First-principles data

crystal & space group & system & method & remark & result & measured \\
\hline
InSbSTe$_2$ & R3m & P replacing Te (6-fold site), 1 out of 14 & r2SCAN+D4 & doubtful: the cells may differ in a second way, such as a distortion that only some of them made, so their differences needn't come from the stated change & energy of substitution 0.74 eV & - \\
ordered PtGe$_{0.5}$Si$_{0.5}$(100) slab & Pmn2$_1$ & 3.7-Å-thick slab & PET-OMAD-S (machine-learned potential) & - & γ$_{surf}$ 1.16 J/m^2 & - \\
Sn2PbSi & P21/m & (010) surface, 8.9 Å film & r2SCAN+SOC & - & electron work function 4.55 eV & - \\
TiTaSi$_2$ & P-6m2 & neutral Ta vacancy, simulation box of 36 atoms & GGA-PBEsol & - & mean outward relaxation of the nearest neighbours around the defect -0.096 angstrom; maximum host-atom displacement 0.148 angstrom & - \\
InAsS4 & P2/m & sheet, 2 layers & GGA-PBE & doubtful & DOS near E$_F$ (about ±0.2 eV) 0.247 states/eV per atom & - \\
AgCo3 & Pm-3m & (111) surface, 6.4 Å film & GGA-PBE & - & γ$_{surf}$ 1.39 J/m^2 & - \\
SnSi$_2$CGe$_2$(010) slab & Imm2 & 7.7-Å-thick slab & GGA-PBE & doubtful: it includes the strain energy of another functional's geometry & γ$_{surf}$ 0.84 J/m^2 & - \\
Sn3Si5 & R3m & under +1.6% of biaxial strain in the (0001) plane & r²SCAN & - & DOS near E$_F$ (about ±0.4 eV) 0.041 states/eV per atom & - \\
TaW$_6$Mo & R-3m & neutral Mo on the W site (next to 3 Mo, 1 Ta and 4 W), pure-element reservoirs, 32-atom supercell & PET-OMat-S (machine-learned potential) & - & formation energy -0.02 eV & - \\
IrRh$_2$Al$_3$ & C2/m & - & PET-OMat-S (machine-learned potential) & - & frequency of the lowest Γ-point optical mode (negative values denote imaginary frequencies) 111.9 cm⁻¹ & - \\
ordered Ge$_{0.6}$Si$_{0.4}$ & P1 & Sb replacing Ge (site 2 of 6), 1 out of 18 & PET-MAD-S 1.6 (machine-learned potential) & - & energy of substitution 0.72 eV & - \\
NbMo$_2$(10-10) slab & P-3m1 & 13.1-Å-thick slab & GGA-PBE & - & calculated VBM–CBM gap 0.00 eV & - \\
PdCoO$_2$ delafossite(11-20) slab & - & 7.0-Å-thick slab & LDA & - & electron work function 4.93 eV & PdCoO2 (R-3m): work function 7.8 eV (single crystal, (0001) face, scanning tunnelling microscopy) \\
MgAg$_2$La(110) slab & Fm-3m & 10.1-Å-thick slab & r2SCAN+D4 & doubtful: it includes the strain energy of another functional's geometry & γ$_{surf}$ 0.88 J/m^2 & - \\
In3GaSe4 & Pm & sheet, 2 layers & PBE+D3(BJ) & - & harmonic mean of the directional hole effective masses 2.072 mₑ & - \\
ordered CdS$_{0.5}$Se$_{0.5}$(110) slab & P4/mmm & 11.1-Å-thick slab & r2SCAN+rVV10 & - & ionization potential (IP) 5.36 eV & - \\
GeC$_3$ & P-4m2 & - & PET-OMAD-S (machine-learned potential) & doubtful: the cell and its end members may not have kept one structure & mixing energy relative to C and Ge in the Fd-3m structure 798.4 meV atom⁻¹ & - \\
La2LuYO6 & Pm & neutral O vacancy (next to 1 La, 2 Lu and 1 Y), 30-atom cell, from the pure elements & r2SCAN+D3(BJ)-ATM & doubtful: it includes the strain energy of another functional's geometry & formation energy 6.96 eV & - \\
AuSe & C2/m & - & GGA-PBEsol & - & minimum atomic pair distance r$_{min}$ 2.451 angstrom & - \\
LiBiO$_3$(11-20) slab & R-3c & 10.9-Å-thick slab & GGA-PBE & - & ⟨d$_{NN}$⟩ 1.970 angstrom; vertical distance between the film's topmost and bottommost nuclei 10.32 angstrom; minimum atomic pair distance r$_{min}$ 1.879 angstrom & - \\
ScZrCu2 & P4/mmm & (110) surface, 6.8 Å film & GGA-PBE & doubtful: it includes the strain energy of another functional's geometry & γ$_{surf}$ 1.40 J/m^2 & - \\
Si$_2$CGe(11-20) slab & R3m & 8.4-Å-thick slab & GGA-PBEsol & - & electron work function 4.44 eV & - \\
VCr$_3$O$_4$Cl$_4$ & - & two-dimensional (2D) nanosheet & GGA-PBE & doubtful & electron work function 5.54 eV & - \\
ordered Hf$_{0.5}$Ti$_{0.5}$N(110) slab & P4/mmm & 6.6-Å-thick slab & GGA-PBE & - & electron work function 2.49 eV & - \\
Mg5Zn2O7 & R-3m & - & MACE-MPA-0 (machine-learned potential) & - & E$_{form}$ -2.43 eV/atom & - \\
BaCdPF(100) slab & P4/nmm & 8.7-Å-thick slab & r²SCAN & - & ionization potential (IP) 3.72 eV & - \\
stishovite (SiO$_2$) & P4$_2$/mnm & (100)-oriented surface, 10.6-Å-thick slab & HSE06@PBE & - & calculated VBM–CBM gap 6.52 eV & bulk SiO2 (P42/mnm): optical gap 8.75 eV (single crystal, 290 K, optical absorption threshold) \\
ordered Ge$_{0.1}$Si$_{0.9}$ & Cm & neutral Ge on the Si site (site 2 of 9), simulation box of 30 atoms & LDA & - & calculated largest gap near E$_F$ 0.501 eV; calculated gap between the highest occupied and lowest unoccupied levels 0.501 eV & - \\
TaNb$_5$N$_6$ & Cm & Bi replacing Nb (site 1 of 5), 1 out of 15 & GGA-PBEsol & - & DOS near E$_F$ (about ±0.4 eV) 0.249 states/eV per atom & - \\
Ta2MoSi6 & C222 & - & GGA-PBEsol & - & DOS near E$_F$ (about ±0.2 eV) 0.309 states/eV per atom; Voigt–Reuss–Hill shear modulus 153.6 GPa; VRH-averaged elastic modulus E 368.7 GPa; polycrystalline Poisson's ratio ν (Hill average) 0.200; isotropic aggregate V$_P$ 7.035 km/s; polycrystalline shear wave velocity 4.306 km/s & - \\
TiGeSi & C2/c & - & LDA & - & E$_{form}$ -0.58 eV/atom & - \\
Pt$_3$PdGeSi$_3$ & Pm & Ga replacing Si (next to 2 Ge, 1 Pd and 5 Pt), with 8.33% gallium & GGA-PBEsol & - & DOS near E$_F$ (about ±0.4 eV) 0.251 states/eV per atom & - \\